Compound & Space group & Theory & Remark & Volume per atom [Å³ per atom] & lab value \\
\hline
WMoN & Imma & DFT (r2SCAN) & - & 12.1 & - \\
NaCl-type lanthanum nitride & - & DFT (r2SCAN) & - & 18.6 & volume = 18.50 Å³/atom (diffraction) \\
ZnCd$_{2}$Te$_{3}$ & Cmc2$_{1}$, orthorhombic & bond-order (force field) & - & 31.7 & - \\
CuAu-ordered AlInAs2 & P-4m2 & PET-MAD-S 1.6 (machine-learned potential) & - & 25.5 & - \\
Al$_{4}$AgNiPt$_{2}$ & Amm2, orthorhombic & SevenNet-l3i5 (machine-learned potential) & doubtful: it relaxed to a cell whose proportions differ from the given one's by over 8% & 14.5 & - \\
SbBr$_{3}$ (antimony tribromide) & C2/m, monoclinic & SevenNet-0+D3(BJ) (machine-learned potential) & - & 33.2 & SbBr3 (P212121): volume = 34.39 Å³/atom (diffraction) \\
Zn$_{2}$Mg$_{3}$O$_{5}$ & I4/mmm, tetragonal & rigid-ion Morse (force field) & - & 9.3 & - \\
Hf$_{3}$ZrO$_{8}$ & C2/m, monoclinic & DFT (PBE) & - & 12.8 & - \\
SnPbSe$_{2}$ & P4/nmm, tetragonal & PET-OMat-S (machine-learned potential) & - & 28.9 & - \\
rhombohedral perovskite lanthanum gallate & - & revPBE & - & 12.5 & volume = 11.91 Å³/atom (diffraction) \\
Al$_{3}$Ga$_{3}$Sb$_{5}$P & Cm, monoclinic & PET-OMAD-S (machine-learned potential) & - & 27.2 & - \\
ZnHgCdTe$_{3}$ & Imm2, orthorhombic & Stillinger-Weber (force field) & - & 31.9 & - \\